| Formula | Symmetry | Case | measured | Functional | Volume [Å³/atom] |
|---|---|---|---|---|---|
| Mo2P3 | P-6m2 | - | - | r2SCAN | 15.6 |
| K2Ba4AuBi3 | I4/mmm | - | - | HSE06 | 45.0 |
| LiC3I | P-3 | - | - | r²SCAN+rVV10 | 16.9 |
| VTiBr6 | C2 | - | - | r²SCAN+U+rVV10 | 28.0 |
| Ca5GeAs2 | Cmcm | - | - | r²SCAN+rVV10 | 26.7 |
| Fe4Cs5S9 | C2/m | - | - | r2SCAN | 31.2 |
| PtCa3I4 | P-3m1 | - | - | r²SCAN+rVV10 | 35.5 |
| Be4CoNb | Cmmm | - | - | r2SCAN | 10.0 |
| Cu2MgO4 | I41/a | - | - | r2SCAN | 9.6 |
| Bi2PuNa | P4/mmm | - | - | HSE06 | 29.5 |
| Co6ZrGe6 | P6/mmm | - | volume 13.32 Å³/atom (diffraction) | r2SCAN | 12.9 |
| Ag3TlO3 | P2/c | - | - | r2SCAN | 16.0 |
| Sn2Cs3O3Br | P-3m1 | - | - | r²SCAN+rVV10 | 28.6 |
| ThLi2Ge2 | P4/nmm | spin-unpolarized | - | r2SCAN | 18.8 |
| ThBiOF5 | P21/m | - | - | r2SCAN | 16.4 |
| AuGeAs | C2 | - | - | r2SCAN | 21.8 |